crystal, symmetry, case, observed, theory, remark, result
NbS4V, P-6m2, (0001) in-plane biaxial strain of -2.4%, -, rVV10, -, computed band gap 0.00 eV
Ba2O6SeSr, R-3, -, -, r2SCAN, -, mean electron effective mass 0.54 electron masses
NiSbTm, F-43m, -, a = 6.241 Å (diffraction), PBEsol, -, lattice constant a 6.260 Å; density 9.460 g/cm³; mean distance to the nearest neighbour 2.711 Å
PbTiO3, P63/mmc, -, "PbTiO3 (P4mm): volume 12.62 Å³/atom (298 K, diffraction)", PET-OMat-S (machine-learned potential), -, volume 12.9 Å³ per atom
corundum (Al2O3), -, at p = 5 GPa, -, rigid-ion Morse (force field), -, lowest optical phonon at the zone centre (negative if imaginary) 268.9 cm⁻¹
beta1-Cu3Al, Fm-3m, -, -, LAK, -, density of states within about 0.2 eV of the Fermi level 0.262 states/eV per atom; mean Fermi velocity 12.11 10⁵ m/s; energy relative to the Pmmm structure -28.03 meV/atom
Br4GeSr4, P-43m, -, -, PET-OMat-S (machine-learned potential), -, shear modulus (Hill average) 4.02 GPa; Young's modulus (Hill average) 11.39 GPa; elastic constant C11 30.80 GPa; elastic constant C12 18.75 GPa; elastic constant C44 3.05 GPa
Ca2N3V, C2/c, at p = 2 GPa, -, B3LYP, -, computed band gap 3.20 eV
MoReS2Se2, P3m1, -, -, PBE+D3(BJ), -, density of states at the Fermi level 0.518 states/eV per atom; shear modulus (Hill average) 38.80 GPa; Young's modulus (Hill average) 94.49 GPa; elastic constant C11 164.4 GPa; elastic constant C12 23.09 GPa; elastic constant C13 26.01 GPa
MoS4Zr, Cm, -, -, r2SCAN+rVV10, doubtful: it includes the strain energy of another functional's geometry, formation energy -1.22 eV per atom
NaMn2InS4, I-42m, -, -, SevenNet-l3i5 (machine-learned potential), -, bulk modulus 47 GPa
CoCu2Ni, Pmm2, -, -, EAM (force field), -, shear modulus (Hill average) 65.02 GPa; Young's modulus (Hill average) 169.1 GPa; Poisson's ratio (Hill average) 0.300; longitudinal speed of sound in a polycrystal 5.060 km/s; transverse speed of sound in a polycrystal 2.704 km/s; elastic Debye temperature 399.2 K
ordered AlP0.2As0.8, I-4m2, -, -, GFN1-xTB (tight binding), -, shear modulus (Hill average) 29.56 GPa; Young's modulus (Hill average) 77.42 GPa; elastic constant C11 115.0 GPa; elastic constant C12 33.48 GPa; elastic constant C13 55.12 GPa; elastic constant C33 92.76 GPa
B2SiTi3, P6_3/mmc, -, -, PBE, -, formation energy -0.44 eV per atom
Co2IrNi, P-6m2, cell parameters taken from FeCo2Ni, -, r2SCAN, -, net magnetic moment 1.24 μB per atom
BiMnSe3, C2/m, cell parameters taken from BiMnS3, -, HSE06, -, computed band gap 0.00 eV